Computed values

* La2NiCl4 in I4/m, no spin: r²SCAN+rVV10 calculated density 4.14 g/cm^3, energy of cohesion 4.62 eV per atom, density of states at the Fermi energy 0.063 per eV per atom
* Mg3Nb6O11 in P-3m1: r2SCAN meta-GGA calculated density 5.66 g/cm^3, energy of cohesion 6.43 eV per atom
* Gd2CrMo2O12 in Pba2: r2SCAN meta-GGA bulk elastic modulus 49 GPa
* Zr2TiTe2 in I4/mmm: r²SCAN+rVV10 mean atomic volume 24.7 Å³ per atom
* Hf4Ge3 in I-43d, (310) surface: r2SCAN meta-GGA γ_surf 1.81 J m⁻²
* BaSrZrTiN4 in P4mm: r2SCAN meta-GGA calculated density 5.30 g/cm^3, energy relative to competing phases 34 meV atom⁻¹
* Ti5Sn2B8 in P-3m1: r²SCAN+rVV10 magnetization M 0.00 μB per atom
* Ga2Si2O7 in C2/c, carriers: electrons: HSE06 hybrid DFT smallest principal electron effective mass (HSE06) 0.38 mₑ, me* (HSE06, heaviest direction) 0.47 mₑ, assured HSE06 electron DOS effective mass 0.41 mₑ, electron complexity factor (HSE06) 1, assured electron complexity factor (HSE06) 1, minimum vertical separation between the two lowest conduction bands near the CBM (HSE06) 2.01 eV
* Li2ScO2F in Pmmn, Va_O: the study of a defect (r²SCAN, against HSE06's band edges) mid-gap defect formation enthalpy ΔHf(V_O) under extreme oxygen-poor growth conditions -0.60 eV
* Ba4Nd2Cu5TaO14 in P4/mmm: r2SCAN meta-GGA (remark: 4f moments left out) magnetization M 0.00 μB per atom
* GeSi2O6 in C2: HSE06 hybrid DFT mean atomic volume 13.3 Å³ per atom
* Ti2Nb4N3Cl4F2 in C2/m: r²SCAN+D4 mean atomic volume 14.6 Å³ per atom
* Li2Si2O3Se2 in P2: r2SCAN meta-GGA magnetization M 0.00 μB per atom
* La2TiO5 in P21/c: HSE06 hybrid DFT enthalpy of formation -3.49 eV per atom
* Ni6GeSi2 in P-62m: r2SCAN meta-GGA bulk elastic modulus 205 GPa
* HfAu in Cmcm: r2SCAN meta-GGA calculated density 15.74 g/cm^3, energy relative to competing phases 84 meV atom⁻¹, energy of cohesion 5.42 eV per atom, density of states at the Fermi energy 0.69 per eV per atom
* Ca3Pd4Pb13 in Pm-3n: r2SCAN meta-GGA enthalpy of formation -0.35 eV per atom
* La4Ir9B2 in P-3m1: r²SCAN+rVV10 calculated density 15.12 g/cm^3, energy relative to competing phases 10 meV atom⁻¹, energy of cohesion 7.28 eV per atom, density of states at the Fermi energy 0.39 per eV per atom
* AuGa in Pnma: r2SCAN meta-GGA enthalpy of formation -0.22 eV per atom
* Ge3Nb8SiTe16 in P-1: r²SCAN+rVV10 bulk elastic modulus 39 GPa
* ErCl2 in P63/mmc: vdW-DF-cx sliding energy barrier 0.71 meV Å⁻², barrier height for layer gliding (at the higher-barrier gap where there are two) 0.71 meV Å⁻²
* KNbTeO6 in P41: r2SCAN meta-GGA calculated density 4.34 g/cm^3, energy relative to competing phases -63 meV atom⁻¹, energy of cohesion 4.99 eV per atom
* Ca16La7Sb8AsO48 in P1: r²SCANh enthalpy of formation -2.78 eV per atom
* ZnTiN2 in Pmc21: r²SCAN+rVV10 shear modulus G 58 GPa, Young's modulus 155 GPa
* Heusler Ru2TiGa: r2SCAN meta-GGA enthalpy of formation -0.68 eV per atom
* TmAg3Cl6 in R-3: r2SCAN meta-GGA enthalpy of formation -1.43 eV per atom
* UO2(ClO4)2 in P-1: HSE06 hybrid DFT calculated band-gap energy 4.33 eV
* Ti4N5 in P-1: r2SCAN meta-GGA magnetization M 0.00 μB per atom
* L21 ScCu2Ga: r2SCAN meta-GGA mean atomic volume 14.4 Å³ per atom [experiment: volume = 14.59 Å³/atom (diffraction)]
* (150)-oriented Nb2AuN surface in Cmcm: r2SCAN meta-GGA work function 3.83 eV
* W3Mo2O15 in Cc: r²SCAN+rVV10 mean atomic volume 12.8 Å³ per atom
* scheelite LuVO4: HSE06 hybrid DFT magnetization M 0.00 μB per atom